Computed values

Crystal	Space group	Case	Method	Result	expt.
SrCa3Ir2Ag2N2	Fmmm	-	vdW-DF2	calculated band gap 0.0 eV	-
tetragonal Pb₄MgS₃Se₂	I4/mmm	-	PET-OMAD-S (machine-learned potential)	elastic constant C44 14.36 GPa; Poisson's ratio (Hill average) 0.261; longitudinal speed of sound in a polycrystal 3.377 km/s; transverse speed of sound in a polycrystal 1.921 km/s; elastic Debye temperature 215.8 K	-
triclinic SnGe₂C₃Si₂	P1	ε_biax = +1.2% in the (001) plane	r2SCAN0	calculated smallest direct gap 1.316 eV	-
hexagonal YF₃	P6₃/mmc	-	MACE-MPA-0 (machine-learned potential)	volume 12 Å³ per atom	YF3 (Pnma): volume 11.95 Å³/atom (diffraction)
tetragonal CoFeMn₁₄	P4/mmm	-	MEAM (force field)	volume 12 Å³ per atom	-
tetragonal CoLaO₃	P4/mbm	-	WC	calculated band gap 0.0 eV	CoLaO3 (perovskite, R-3c): band gap 0.5 eV (low-spin state, t2g to eg gap)
MgS	P3m1	-	GW (G₀W₀@PBE)	calculated smallest direct gap 4.876 eV	-
MnCo2Pb	Fm-3m	+0.75% uniaxial strain along [001]	PBEsol+SOC	density of states within about 0.2 eV of the Fermi level 0.366 states/eV per atom; largest spin moment on one atom 3.228 μB; largest orbital moment on one atom, in size 0.042 μB	-
rhombohedral InCuSi₂O₆	R3	-	evGW0@r2SCAN	calculated smallest direct gap 2.736 eV	-
Sc2PdGa2	Amm2	-	r2SCAN meta-GGA	density 6.160 g/cm³; mean distance to the nearest neighbour 2.685 Å; lattice constant a 3.200 Å; lattice constant b 4.286 Å; lattice constant c 13.20 Å; mean distance from the Pd site to its 9 nearest neighbours 2.768 Å	-
trigonal SnGe₄C₇	P3m1	-	r2SCAN meta-GGA	density of states within about 0.4 eV of the Fermi level 0.164 states/eV per atom	-
trigonal In₃Au₃Pd₄Ni₂	P3m1	-	vdW-DF-C09	density of states within about 0.4 eV of the Fermi level 0.610 states/eV per atom	-
orthorhombic In₃Cr₂Hf₃	Immm	opposite spins on successive (010) layers	HSE06 hybrid DFT	density of states within about 0.4 eV of the Fermi level 0.372 states/eV per atom; largest spin moment on one atom 3.804 μB	-
cubic SnPtLi	F4̄3m	-	DFT (PBEsol)	calculated band gap 0.0 eV	-
wurtzite-stannite SnZnCu₂S₄	-	P = 4 GPa	r2SCAN+D3(BJ)	calculated band gap 0.6 eV	-
tetragonal YSe₂	P4₂/mnm	-	DFT (PBEsol)	reflectance at 589 nm 7.435 %; refractive index at 589 nm 1.687; extinction coefficient at 589 nm 0.264; refractive index at 193 nm 2.094; extinction coefficient at 193 nm 1.279	-
pyrite-type GeN2	Pa-3	-	vdW-DF-cx	calculated band gap 2.3 eV	-
rhombohedral CdFeLa₂O₆	R3̄	-	PET-OMat-S (machine-learned potential)	volume 14 Å³ per atom	-
trigonal Co₅Ir₂Pt₃	P3m1	-	TM	density of states within about 0.2 eV of the Fermi level 1.116 states/eV per atom; spin polarisation near the Fermi level -20.67 %; largest spin moment on one atom 1.923 μB	-
triclinic SnCrRbSe₄	P1	P1 chemical order, 67% hetero-pairs	DFT (PBEsol)	largest spin moment on one atom 2.685 μB; energy relative to the Pm order 4.285 meV/atom	-
rhombohedral Ag₂S₃	R3̄m	P = 5 GPa	HSE06+D3(BJ)	calculated band gap 0.0 eV	-
triclinic Sn₂Te₃	P1	ε_biax = +0.5% in the (001) plane	HSE06 hybrid DFT	volume 34 Å³ per atom	-
rhombohedral Cd₃BeTeSe₃	R3m	-	DFT (PBEsol)	volume 26 Å³ per atom	-
C6H6AlIO2	P-1	at 0.5 GPa	r2SCANh	calculated band gap 3.9 eV	-
cubic SnNiRe	F4̄3m	keeping the MnNiSn lattice	DFT-LDA	density of states within about 0.2 eV of the Fermi level 1.853 states/eV per atom; mean Fermi velocity 1.286 10⁵ m/s; spin polarisation near the Fermi level -37.56 %; largest spin moment on one atom 0.622 μB	-
hexagonal GeTe	P6₃/mmc	-	PET-MAD-S 1.6 (machine-learned potential)	bulk modulus 48 GPa	GeTe (R3m): bulk modulus 49.9 GPa
C14H24N2NiO15P4	C2/c	+2% biaxial strain in the (001) plane	r2SCAN+rVV10	net magnetic moment 0.0 μB per atom	-
monoclinic Nb₂La₅O₁₂	C2/m	uniaxially strained by +2.25% along [100]	vdW-DF-cx	density of states within about 0.4 eV of the Fermi level 0.110 states/eV per atom	-
tetragonal ordered Ga₀.₂Al₀.₈N	I4̄	uniaxially strained by +1% along [110]	evGW0@r2SCAN	calculated band gap 4.8 eV	-
RbCd2Zn2As3	P-4m2	-	DFT (PBEsol)	formation energy -0.2 eV per atom	-
orthorhombic MoTa₂Ti	Immm	-	r2SCAN meta-GGA	formation energy -0.1 eV per atom	-
V2Sb	I4/mmm	-	r2SCAN-L	density of states within about 0.2 eV of the Fermi level 1.006 states/eV per atom; mean Fermi velocity 3.197 10⁵ m/s	-